Al12P6BiSb4As in Cm was studied in MACE-MPA-0 (machine-learned potential) (remark: without LO-TO splitting), where its highest zone-center phonon frequency equals 415 cm-1.
Sc₅GaN₆ in C2/m, monoclinic was studied in r²SCAN, where its formation energy equals -1.83 eV/atom.
IrCoGeSi in P21 (+1.5% uniaxial strain along [100], other dimensions held) was studied in PET-OMat-S (machine-learned potential), where its energy relative to the unstrained cell equals 1.612 meV/atom and its uniaxial stress, positive in tension equals 2.540 GPa.
β-Li₃PO₄ in Pmn2₁, orthorhombic was studied in GGA-PBE, where its volume equals 9.9 Å³/atom. When it is measured, the volume is 9.72 Å³/atom (diffraction).
Within GGA-PBE, ordered GaAs₀.₂₅Sb₀.₇₅ in R3m, rhombohedral (lattice parameters set to In₄AsSb₃ values) is found to have a calculated band gap of 0.00 eV. Measurements on unstrained GaAs0.25Sb0.75 (alloy, F-43m) find a band gap of 0.68 eV (polycrystal, 300 K, optical).
B2 AuCd was studied in GGA-PBEsol, where its volume equals 18.3 Å³/atom. Experimentally, it has a volume of 18.30 Å³/atom (diffraction).
ordered W₀.₆Mo₀.₄C in Cm, monoclinic (under biaxial strain of -1.5% in the (100) plane) was studied in SevenNet-0 (machine-learned potential), where its volume equals 10.4 Å³/atom.
Within PBEsol+D3(BJ), InGa2N3 in P63mc (remark: doubtful: it includes the strain energy of another functional's geometry) is found to have a formation energy of -0.36 eV/atom.
CuScSn₂O₆ in Pmm2, orthorhombic was studied in MACE-MPA-0 (machine-learned potential), where its volume equals 12.7 Å³/atom.
Within GGA-PBEsol, antifluorite Rb₂O in Fm3̄m, cubic is found to have a Poisson's ratio (Hill average) of 0.337.
MoIr in R3̄m, rhombohedral was studied in GGA-PBEsol, where its density of states within about 0.2 eV of the Fermi level equals 0.793 states/eV per atom, its mean Fermi velocity equals 6.360 10⁵ m/s, its shear modulus (Hill average) equals 174.6 GPa, its Young's modulus (Hill average) equals 445.5 GPa, its elastic constant C11 equals 583.8 GPa and its elastic constant C12 equals 247.2 GPa.
Within r²SCAN, ZrMoSi4 in P2 is found to have a shortest distance from Zr to its first shell of neighbours of 2.636 Å and a longest distance from Zr to its first shell of neighbours of 3.308 Å.
Cd₂HgSe₃ in I4̄m2, tetragonal was studied in SevenNet-0 (machine-learned potential), where its lowest optical phonon at the zone centre (negative if imaginary) equals 25.23 cm⁻¹.
Li₄PCl in R3̄m, rhombohedral (under biaxial strain of -1.5% in the (0001) plane) was studied in GGA-PBEsol, where its lowest optical phonon at the zone centre (negative if imaginary) equals 71.59 cm⁻¹.
NiAs-type MnSe (under biaxial strain of +3% in the (0001) plane) was studied in SevenNet-l3i5 (machine-learned potential), where its lowest optical phonon at the zone centre (negative if imaginary) equals 107.7 cm⁻¹.
Within EAM (force field), CoCu in Cm, monoclinic is found to have a shear modulus (Hill average) of 60.16 GPa, a Young's modulus (Hill average) of 157.2 GPa, a Poisson's ratio (Hill average) of 0.306, a longitudinal speed of sound in a polycrystal of 4.931 km/s, a transverse speed of sound in a polycrystal of 2.605 km/s and an elastic Debye temperature of 384.4 K.
Within GGA-PBE, AuScSe₂ in P3m1, trigonal ((112̄0) plane strained biaxially by +2.4%, remaining dimensions unchanged) is found to have a calculated band gap of 0.00 eV.
C40 VSi2 in P6422 (-3% uniaxial strain along [11-20]) was studied in PET-OMat-S (machine-learned potential), where its volume equals 12.5 Å³/atom. When unstrained VSi2 (P6422) is measured, the volume is 12.82 Å³/atom (diffraction).
Fe₄N in Pm3̄m, cubic was studied in LDA, where its lattice constant a equals 3.645 Å, its density equals 8.138 g/cm³ and its mean distance to the nearest neighbour equals 1.974 Å. When it is measured, a = 3.795 Å and the density is 7.21 g/cm³ (roaldite, γ').
Within WC, Heusler Co2MnSi in Fm-3m is found to have a net magnetic moment of 1.25 μB/atom. In experiments on it, the saturation moment per atom is 1.25 μB (Heusler L2_1, low temperature magnetometry).
Within GGA-PBEsol, NbMo3 in Cmmm is found to have a density of states within about 0.2 eV of the Fermi level of 0.501 states/eV per atom, a mean Fermi velocity of 7.172 10⁵ m/s, a shear modulus (Hill average) of 109.9 GPa, a Young's modulus (Hill average) of 288.4 GPa, a Poisson's ratio (Hill average) of 0.312 and a longitudinal speed of sound in a polycrystal of 6.343 km/s.
HfNb₂TiC₄ in C2/m, monoclinic (under biaxial strain of +1.2% in the (001) plane) was studied in MACE-MPA-0 (machine-learned potential), where its energy relative to the unstrained cell equals 6.234 meV/atom and its mean in-plane stress, positive in tension equals 7.167 GPa.
La₂Ag₄InGa in R3̄m, rhombohedral was studied in r²SCAN+D3(BJ), where its density of states within about 0.2 eV of the Fermi level equals 0.322 states/eV per atom.
cristobalite-type AlPO4 in I-4 was studied in r²SCAN, where its elastic constant C33 equals 66.49 GPa, its elastic constant C44 equals 17.05 GPa, its Poisson's ratio (Hill average) equals 0.103, its longitudinal speed of sound in a polycrystal equals 4.859 km/s, its transverse speed of sound in a polycrystal equals 3.231 km/s and its elastic Debye temperature equals 423.0 K. Measurements on AlPO4 (α-quartz type, P3121) find a Poisson's ratio of 0.09 (298 K, Hill average from single-crystal constants, ultrasonic pulse), a longitudinal speed of sound of 5.29 km/s (298 K, Hill average from single-crystal constants, ultrasonic pulse), a transverse speed of sound of 3.55 km/s (298 K, Hill average from single-crystal constants, ultrasonic pulse) and a Debye temperature of 492.5 K (298 K, from elastic constants, ultrasonic pulse).
fluorite-type SrCl₂ in Fm3̄m, cubic was studied in HSE, where its calculated band gap equals 6.61 eV. When SrCl2 (Fm-3m) is measured, the band gap is 7.5 eV (Cl K and L2).
Within GGA-PBE, Mg₂CdZnS₄ in Pm, monoclinic is found to have a formation energy of -1.08 eV/atom.
Within r²SCAN+D4, wurtzite AlSb (remark: doubtful) is found to have a mean electron effective mass of 0.16 m_e. As measured, AlSb (F-43m) has an electron mass of 0.3 m_e (approximate).
Within PET-MAD-S 1.6 (machine-learned potential), Ba₂OI₂ in Ibam, orthorhombic (under biaxial strain of -2.25% in the (001) plane) is found to have a volume of 35.1 Å³/atom.
ScGaGeSiO₇ in P1, triclinic ((001) plane strained biaxially by -3%, remaining dimensions unchanged) was studied in GGA-PBEsol, where its static dielectric constant equals 10.9.
ordered Si₀.₅Ge₀.₅ in Pmma, orthorhombic (under biaxial strain of +2% in the (010) plane) was studied in GFN1-xTB (tight binding) (remark: without LO-TO splitting), where its highest zone-center phonon frequency equals 397 cm-1. As measured, Si0.5Ge0.5 (diamond-type random alloy, Fd-3m) has a highest zone-centre phonon of 490 cm⁻¹ (film, 300 K, Raman scattering).
Within r²SCAN, ZnSiN₂ in R3̄m, rhombohedral (strained +5.4% in shear between [0001] and [112̄0]) is found to have a mean electron effective mass of 0.38 m_e.
GaBNP in P6̄m2, hexagonal was studied in LDA, where its volume equals 14.7 Å³/atom.